Simulation summary

Formula, Symmetry, Case, Functional, Remark, Result, measured
BaLaInO4, I4mm, -, PBE, -, computed minimum direct energy gap 3.406 eV, -
AgScNb2O7, I-4m2, at 2.5 GPa, r²SCAN+D3(BJ)-ATM, -, volume 13.6 Å³ per atom, -
W3CrO12, P4, at the lattice parameters of W3MoO12, PBEsol, doubtful, average distance from each atom to its closest neighbor 1.791 Å; average Cr-site bond length (5 nearest neighbors) 1.777 Å, -
wurtzite InSb, -, -, PBE+D3, -, lowest ω_opt(Γ) (< 0 if imaginary) 29.44 cm-1, -
MgCdHgSe3, P3m1, -, LDA, -, computed minimum direct energy gap 0.312 eV, -
Sr2TiRuO6, P4/mmm, "(100) biaxial strain, ε = +1.2%", r2SCAN, -, unit cell dimension c 7.961 Å; density ρ 5.667 g/cm3; average distance from each atom to its closest neighbor 2.122 Å; d_min(Sr–first shell) 2.766 Å; first-shell Sr bond distance (max.) 2.830 Å; strain perpendicular to the (100) plane -0.642 %, -
RuNi3Ge2Si2, Pm, -, PBEsol, -, N(E) within ~0.2 eV of EF 0.255 states/eV per atom, -
BaInO2I, Cmcm, -, PBEsol, -, volume 25.2 Å³ per atom, -
Sr2ZrRuO6, P4/mmm, -, rSCAN, not the ground state; doubtful: it includes the strain energy of another functional's geometry, ΔEf -2.81 eV per atom, -
VCoNiSi3, R3m, +2.4% uniaxial strain along [0001], BLYP, -, N(E) within ~0.4 eV of EF 0.560 states/eV per atom, -
Sc2PCl3, P4/mmm, at the lattice parameters of Sc2PBr3, PBE, -, computed VBM–CBM gap 0.00 eV, -
CsKMgS2, P-4m2, -, LDA, -, ΔEf -0.91 eV per atom, -
Rb4Pd3Ni3S8, C2, "(001) biaxial strain, ε = +2%", PBE, -, computed VBM–CBM gap 0.91 eV, -
LaIn2N3, P-3m1, -, PBE, doubtful: the gap is so narrow that the bands may be inverted, direction-averaged hole mass mh (harmonic mean) 0.656 m_0, -
PtCoNi6, R-3m, -, PBEsol, -, volume 11.2 Å³ per atom, -
PbZnSe2, -, "sheet, +3% biaxial strain in its plane", PBE, doubtful, electron affinity χ 5.49 eV, -
CrMnAs2, Pnnm, -, SevenNet-l3i5 (machine-learned potential), -, bulk modulus K 87 GPa, -
Cs6OCl4, R-3c, uniaxially strained by +2% along [0001], PBEsol, -, volume 37.7 Å³ per atom, unstrained Cs6OCl4 (R-3c): volume = 38.18 Å³/atom (diffraction)
CuIn4, I4/mmm, uniaxially strained by -3% along [100], PET-OMAD-S (machine-learned potential), -, strain-induced change in total energy 1.997 meV/atom; uniaxial stress σ (positive in tension) -1.143 GPa, -
fcc Ni, -, uniaxially strained by +1.6% along [001], MACE-MPA-0 (machine-learned potential), -, volume 11.0 Å³ per atom, "unstrained Ni (Fm-3m): volume = 10.94 Å³/atom (293 K, diffraction)"
Cr3FeCo3B7, Cmcm, -, PBE, -, ΔEf -0.33 eV per atom, -
CoAg, P3m1, "(0001) biaxial strain, ε = -1.5%", PBEsol, -, volume 13.4 Å³ per atom, -
Sn3GeO8, Cmmm, -1% uniaxial strain along [001], HSE06@PBE, -, computed minimum direct energy gap 2.410 eV, -
GaBNP, P-6m2, -, PBE+D3(BJ), -, volume 15.5 Å³ per atom, -
rhombohedral perovskite LaAlO3, -, "(11-20) biaxial strain, ε = +2%", mBJ, -, computed minimum direct energy gap 4.334 eV, "unstrained LaAlO3 (R-3c): band gap = 5.6 eV (single crystal, optical measurement)"
GeSi5C5Sn, Cm, -, PET-OMat-S (machine-learned potential), -, volume 12.8 Å³ per atom, -
D023 TiAl3, I4/mmm, -, PBEsol, -, volume 15.4 Å³ per atom, -
CdSbS2Br, C2/m, uniaxially strained by +1.5% along [100], PET-MAD-S 1.6 (machine-learned potential), -, volume 25.5 Å³ per atom, "unstrained CdSbS2Br (C2/m): volume = 24.56 Å³/atom (293 K, diffraction)"
Ca2RuNbO6, I4/m, -, MACE-MPA-0 (machine-learned potential), -, volume 12.3 Å³ per atom, -
Cs2Ni2O3, P21/c, -, r2SCAN, -, "computed gap between occupied and unoccupied bands at the sampled k-points (may overestimate the band gap, reported as 0 below 0.1 eV) 0.62 eV", -
NaCl-type ScAs, -, -, MACE-MPA-0 (machine-learned potential), -, volume 20.7 Å³ per atom, volume = 20.39 Å³/atom (diffraction)
GeSi2O6, C2, uniaxially strained by -2% along [001], PBE, -, cell length a 8.862 Å; unit cell dimension b 5.015 Å; unit cell dimension c 5.461 Å; density ρ 3.076 g/cm3; average distance from each atom to its closest neighbor 1.644 Å; d_min(Ge–first shell) 1.753 Å, -